{"formula": "GaSb4As5", "sg": "Cm, No. 8", "xc": "AM05", "conduction-band effective mass [m_0]": 0.39}
{"formula": "MgP4", "sg": "P21/c, No. 14", "case": "external pressure of 5 GPa", "xc": "DFT-r2SCAN", "volume per atom [Å^3/atom]": 18.3, "lab value": "MgP4 (P21/c) at ambient pressure: volume 19.46 Å³/atom (diffraction)"}
{"formula": "antiperovskite Na3SeH", "xc": "DFT-PBEsol", "volume per atom [Å^3/atom]": 18.1}
{"formula": "Ge8SiC", "sg": "Imm2, No. 44", "case": "ε_biax = -1.2% in the (001) plane", "xc": "DFT-r2SCAN", "lowest Γ-point phonon frequency excluding acoustic modes (imaginary reported as negative) [1/cm]": 65.60}
{"formula": "WPt8", "sg": "I4/mmm", "xc": "PET-OMat-S (machine-learned potential)", "volume per atom [Å^3/atom]": 15.6}
{"formula": "Ag2InBSe4", "sg": "I-4, No. 82", "xc": "PET-OMat-S (machine-learned potential)", "volume per atom [Å^3/atom]": 24.1}
{"formula": "SnSb", "sg": "R3m, No. 160", "case": "lattice fixed to that of BiSb", "xc": "DFT-HSE06", "remark": "without LO-TO splitting", "highest optical phonon frequency at Γ [1/cm]": 118}
{"formula": "cubic perovskite BaSiO3", "xc": "DFT (LDA)", "calculated minimum direct band gap [eV]": 1.929}
{"formula": "CdZnSi2SbP3", "sg": "P1, No. 1", "xc": "DFT (LDA)", "conduction-band effective mass [m_0]": 0.30}
{"formula": "BaCaNi2Ru2Ge4", "sg": "C222, No. 21", "xc": "HSEsol", "calculated bandgap [eV]": 0.00}
{"formula": "BaZnGe", "sg": "P63/mmc, No. 194", "xc": "DFT-r2SCAN", "volume per atom [Å^3/atom]": 27.6, "lab value": "volume 27.68 Å³/atom (diffraction)"}
{"formula": "Zr2TiNi", "sg": "P4/mmm, No. 123", "xc": "DFT-PBEsol", "remark": "without LO-TO splitting", "highest optical phonon frequency at Γ [1/cm]": 250}